Calculated properties

According to r2SCAN, LiCo2H2 (space group P-3m1) (remark: the magnetic order is undecided) has a largest atomic magnetic moment of 1.66 μ_B, a saturation magnetic polarisation Js of 1.06 T, an abs(P(EF)) of 76 % and an energy change from FM to the most stable non-FM ordering of 0.7 meV per magnetic atom.
At the r2SCAN level, Mn2F5 (space group C2/c) shows a largest atomic magnetic moment of 3.97 μ_B, a saturation magnetic polarisation Js of 0.00 T and an energy change from FM to the most stable non-FM ordering of -6 meV per magnetic atom.
According to HSE06+D3, Ag2ReCl6 (space group R-3) has a largest atomic magnetic moment of 1.84 μ_B, a saturation magnetic polarisation Js of 0.00 T and an energy change from FM to the most stable non-FM ordering of -13 meV per magnetic atom.
At the r²SCAN+U level, CsCoFeF6 (space group C2/m) shows a largest atomic magnetic moment of 4.07 μ_B, a saturation magnetic polarisation Js of 0.16 T and an energy change from FM to the most stable non-FM ordering of -37 meV per magnetic atom.
At the r²SCAN+rVV10 level, CsYMnSe3 (space group Cmcm) shows a largest atomic magnetic moment of 4.13 μ_B, a saturation magnetic polarisation Js of 0.00 T and an energy change from FM to the most stable non-FM ordering of -68 meV per magnetic atom.
According to r2SCAN, CrRh2VO6 (space group R3) has a largest atomic magnetic moment of 2.40 μ_B, a saturation magnetic polarisation Js of 0.57 T and an energy change from FM to the most stable non-FM ordering of 6 meV per magnetic atom.
At the r2SCAN level, VMnP2 (space group Pmn21) shows a largest atomic magnetic moment of 3.27 μ_B, a saturation magnetic polarisation Js of 0.00 T, an abs(P(EF)) of 0.0 % and an energy change from FM to the most stable non-FM ordering of -25 meV per magnetic atom.
When Sr2YRuO6 (P21/c) is measured, the ordered moment is 1.85 μB (powder, for Ru, 4.2 K, neutron diffraction). According to r²SCAN+rVV10, double perovskite Sr2YRuO6 has a largest atomic magnetic moment of 1.59 μ_B, a saturation magnetic polarisation Js of 0.00 T and an energy change from FM to the most stable non-FM ordering of -38 meV per magnetic atom.